First-principles data

B2NP in P-4m2 by GFN1-xTB (tight binding) → atomic volume 8.9 Å^3/atom
Al2B3N4As in Imm2 by LDA → atomic volume 8.9 Å^3/atom
MgZnGeO4 in Imma by WC → atomic volume 10.5 Å^3/atom
Mg4SSe3 in Cm by PBEsol → atomic volume 25.2 Å^3/atom
In4Li5 in P-3m1 by r2SCAN → atomic volume 19.3 Å^3/atom
Mg5S3SeTe in R3m by PBEsol → atomic volume 25.2 Å^3/atom
Ga2AgAsSe2 in I-4m2 by r2SCAN → atomic volume 24.2 Å^3/atom
InB2P3 in P3m1 by PBEsol → atomic volume 15.2 Å^3/atom
SbGaTe3 in P21/m by LDA → atomic volume 30.2 Å^3/atom
AuTlI2 in C2/m, [001] axis strained uniaxially by -1% by SCAN+rVV10 → atomic volume 40.3 Å^3/atom
CdCN2 in R-3m, -1% biaxial strain in the (0001) plane by r2SCAN → atomic volume 13.0 Å^3/atom; vs lab value: unstrained CdCN2 (R-3m): volume 13.10 Å³/atom (diffraction)
In2HgSrGe in I4mm, under biaxial strain of -2.4% in the (110) plane by PBEsol → atomic volume 25.4 Å^3/atom